| compound | space group | case | functional | remark | result | experiment |
|---|---|---|---|---|---|---|
| In2Ga3P2As3 | Cm, No. 8 | - | PET-OMat-S (machine-learned potential) | - | bulk modulus 59 GPa | - |
| MoSeTe | Cm, No. 8 | 2D form, 2-layer | r2SCAN+rVV10 | doubtful: it includes the strain energy of another functional's geometry | cleavage energy 0.32 J/m2 | - |
| (110)-oriented CoCuAl surface | F-43m, No. 216 | 9.8 Å thick film | PBE | doubtful: the cells may differ in a second way, such as a distortion that only some of them made, so their differences needn't come from the stated change | work function 4.22 eV | - |
| W2CrMoO12 | Pmm2, No. 25 | - | PET-MAD-S 1.6 (machine-learned potential) | - | volume 13.9 Å³/atom | - |
| (001)-oriented cotunnite-type SrH2 surface | Pnma, No. 62 | 10.8 Å thick film | rSCAN | - | ionization potential 4.63 eV | - |
| (010)-oriented α-CaH2 surface | - | 3.5 Å thick film | r2SCAN | - | distance between the film's outermost nuclei 2.345 Å; shortest distance between two atoms 2.225 Å | - |
| 2H-LaBr2 | - | Sc_La defect, substitution level 1/8 | PBE+D3(BJ) | - | substitution energy 0.76 eV | - |
| LaBC | I4mm, No. 107 | Lu_La defect, substitution level 1/8 | PBEsol | - | substitution energy -0.27 eV | - |
| (100)-oriented monoclinic TiO surface | - | 5.3 Å thick film | CHGNet 0.3.0 (machine-learned potential) | - | surface energy 0.79 J/m2 | - |
| Cs2O | - | (11-20) film, about 8 Å thick, with Rb for the outermost Cs | PBE+D3(BJ) | - | electron affinity 1.46 eV | - |
| (010)-oriented NbVO5 surface | Cm, No. 8 | 5.5 Å thick film | PBEsol | - | ionization potential 6.54 eV | - |
| (111)-oriented AuBi2 surface | Fm-3m, No. 225 | 8.2 Å thick film | r2SCAN+D4 | - | density of states within about 0.2 eV of the Fermi level 0.425 states/eV per atom | - |
| (010)-oriented In2Al2N3P surface | Cm, No. 8 | 8.8 Å thick film | r2SCAN | - | surface energy 1.02 J/m2 | - |
| orthorhombic tridymite (SiO2) | C2221, No. 20 | - | HSE06@PBE | - | theoretical smallest direct gap 7.355 eV | SiO2 (P42/mnm): optical gap = 8.75 eV (single crystal, 290 K, optical absorption threshold) |
| Pb5SnS4Se2 | P1, No. 1 | Bi_Pb defect (site 5 of 5), substitution level 1/15 | PBEsol | - | lattice constant a 4.194 Å; lattice constant b 8.431 Å; lattice constant c 9.398 Å; mean distance from the doped site to its 6 nearest neighbours 2.885 Å; change in volume per atom -0.150 % | - |
| MgGeN2 | P3m1, No. 156 | - | PET-MAD-S 1.6 (machine-learned potential) | - | volume 12.0 Å³/atom | - |
| SrZn2N2 | P2/m | (110) surface, 7.6 Å film | r2SCAN+D3(BJ) | doubtful | work function 3.46 eV | - |
| 1T-TiS2 | P-3m1 | Sb substituting for S, under +1.5% of biaxial strain in the (0001) plane, 1 in 18 | vdW-DF2 | doubtful: it includes the strain energy of another functional's geometry | substitution energy 2.96 eV | - |
| (11-20)-oriented SnSiGe2 surface | R3m, No. 160 | 4.1-Å-thick slab passivated with hydrogen | PBEsol | - | surface energy relative to the bulk and H2 molecules 0.274 J/m² | - |
| Si4GeCSn2 | Cm, No. 8 | - | r2SCAN | - | volume 20.8 Å³/atom | - |
| (010)-oriented PtCu2 surface | P21/m, No. 11 | 6.8 Å thick film | PBEsol | - | surface energy 2.05 J/m2 | - |
| MoSi2 | - | (001)-oriented film, t ≈ 8 Å, outermost Si atoms replaced with As | PBE | - | density of states within about 0.2 eV of the Fermi level 0.694 states/eV per atom | - |
| PdTiMoS6 | Cm, No. 8 | 2D form, 2-layer | PBE+D3(BJ) | - | mean distance to the nearest neighbour 2.381 Å; height between the outermost atoms 9.241 Å; mean spacing of the layers 5.607 Å | - |
| InGa3Se2S2 | P3m1, No. 156 | - | PBE+D3(BJ) | - | hole mass (harmonic mean over directions) 0.290 m_e; energy of mixing from In2SeS and Ga2SeS in the P-6m2 structure 21.08 meV/atom | - |